First-principles data

Within DFT-r2SCAN, LiAg4F5 in P3m1 is found to have a formation energy per atom of -1.50 eV/atom.
Within r²SCAN+rVV10, BiInTe (bismuth indium telluride) in Pnma is found to have a formation energy per atom of -0.30 eV/atom.
Within PBEsol+DMFT at 600 K with a fixed double counting, paramagnetic, HfVMo intermetallic in Imma is found to have a theoretical paramagnetic-phase band gap from dynamical mean-field theory of 0.0 eV, a DFT+DMFT mass enhancement factor of 1.20, a Sommerfeld constant per formula unit calculated within DMFT of 10.0 mJ/(mol K²), a maximum instantaneous local moment along a single axis (DMFT) of 1.88 Bohr magnetons and a max. long-lived local moment mz (DMFT, PM phase) of 0.30 Bohr magnetons.
Measurements on SrIn2O4 (Pnma) find a band gap of 3.6 eV (tunnel structure). calcium ferrite-type strontium indate was studied in DFT-r2SCAN, where its theoretical bandgap energy equals 2.59 eV.
As measured, Zn2SiO4 (willemite, R-3) has a band gap of 5.4 eV. Within DFT-HSE06, zinc silicate-II is found to have a theoretical smallest direct gap of 4.81 eV.
MgMnN2 (magnesium manganese nitride) in Pnma was studied in PBEsol+DMFT at 600 K, paramagnetic, where its maximum instantaneous local moment along a single axis (DMFT) equals 3.12 Bohr magnetons, its max. long-lived local moment mz (DMFT, PM phase) equals 2.79 Bohr magnetons and its theoretical paramagnetic-phase band gap from dynamical mean-field theory equals 0.0 eV.
CuSbSe in Pbcn was studied in DFT-r2SCAN, where its calculated density equals 5.90 g/cm³, its signed distance to the hull of all other phases (positive above) equals 7 meV atom⁻¹ and its cohesive energy equals 3.15 eV/atom.
Within DFT-r2SCAN, the (331) facet of ZnBe3Te4 (zinc beryllium telluride) in P-43m is found to have a surface energy per unit area of 0.53 J/m².
Ag3Zr2F14 (silver zirconium fluoride) in C2/m was studied in r²SCAN+DMFT at 600 K, paramagnetic, where its maximum instantaneous local moment along a single axis (DMFT) equals 0.96 Bohr magnetons, its max. long-lived local moment mz (DMFT, PM phase) equals 0.91 Bohr magnetons and its paramagnetic bandgap Eg calculated with DMFT equals 3.8 eV.
Within DFT-HSE06, CH2ClF in P21 is found to have a theoretical bandgap energy of 7.70 eV.
Within DFT-r2SCAN, ZrTaC2 (zirconium tantalum carbide) in R-3m is found to have a calculated density of 10.26 g/cm³, a signed distance to the hull of all other phases (positive above) of -19 meV atom⁻¹, a cohesive energy of 8.09 eV/atom and a DOS at the Fermi level of 0.27 per eV per atom.
Within DFT-r2SCAN, the (112) surface of Ti2NbAl5 in I4/mmm is found to have a vacuum work function of 3.95 eV.
Ti3TaGe2C2 in P3m1 was studied in r²SCAN+DMFT at 600 K with a fixed double counting, paramagnetic, where its theoretical paramagnetic-phase band gap from dynamical mean-field theory equals 0.0 eV, its DFT+DMFT mass enhancement factor equals 1.09, its maximum instantaneous local moment along a single axis (DMFT) equals 1.55 Bohr magnetons and its max. long-lived local moment mz (DMFT, PM phase) equals 0.09 Bohr magnetons.
Within r²SCAN+DMFT at 600 K with a fixed double counting, MnCo5Al4 intermetallic in P4/mmm is found to have a DMFT magnetic-ion character of the band-edge states (lesser of the two edge values, 0 if there is no gap or a broad band defines it) of 0.00 % and a mean persistent Mn moment (DMFT) of 3.33 Bohr magnetons.
In experiments on Ni6MnO8 (Fm-3m), the volume is 9.60 Å³/atom (diffraction). Within r²SCAN+U, murdochite-type Ni6MnO8 in Fm-3m is found to have a volume per atom of 9.6 Å³ per atom.
lanthanum oxynitrate in Pmmn was studied in DFT-r2SCAN, where its volume per atom equals 12.9 Å³ per atom.